Simulation summary

Crystal, Symmetry, Case, expt., Method, Result
oxygen–germanium defect in 2-micron-thick silicon with a doping level of 5e15/cm³, -, -, -, "VASP (PBE, one k-point)", first level above the valence band edge 0.694 eV; depth of the last level below the bottom of the conduction band 0.461 eV; log10 dark current -16.4 A/cm²
BeSiAs2, Pmc21, -, -, DFT-r2SCAN, magnetic moment 0.00 Bohr magnetons per atom
Ba3Si4H2, R-3m, -, -, r2SCAN+rVV10, formation enthalpy -0.48 eV per atom
La4Cu2S3(0001), P-3m1, -, -, DFT-PBE, surface energy γ 1.03 J/m²
BaRh2B2, I4/mmm, -, -, DFT-PBEsol, ρ_calc 7.14 g/cm³; DOS at the Fermi level 0.24 per eV per atom
BaAg2Al2, I4/mmm, (103) surface, -, DFT-PBE, workfunction 3.31 eV
Ba2(PO4)I, Pbcm, -, -, DFT-r2SCAN, computed bandgap 4.70 eV
TlPb2Cl7, C2/m, -, -, DFT-r2SCAN, high-frequency dielectric constant ε_∞ (r2SCAN) 4.31
orthorhombic LaScO3, -, -, volume 13.31 Å³/atom (diffraction), DFT-r2SCAN, atomic volume 13.3 Å3/atom
orthorhombic GeSe, -, -, volume 22.91 Å³/atom (diffraction), r2SCAN+D4, atomic volume 24.1 Å3/atom
RbNaS, P4/nmm, -, -, r2SCAN+rVV10, magnetic moment 0.00 Bohr magnetons per atom
"Si: silicon with 1 B, 1 N and 2 H added, and 1 Si removed, structure 25ef2b", -, -, -, our DFT code (PBEsol), ΔE vs. initial structure 0.29 eV
beta-CoAl, -, -, formation enthalpy -26.4 kcal/mol (298 K), DFT-PBE, formation enthalpy -0.59 eV per atom
tetragonal Mo2B, -, -, -, DFT-r2SCAN, magnetic moment 0.00 Bohr magnetons per atom
YNbN2Br2(0 1 0), P2/c, -, -, r2SCAN+rVV10, IP 6.80 eV
UNbO5F, P-1, -, -, r2SCAN+rVV10, magnetic moment 0.00 Bohr magnetons per atom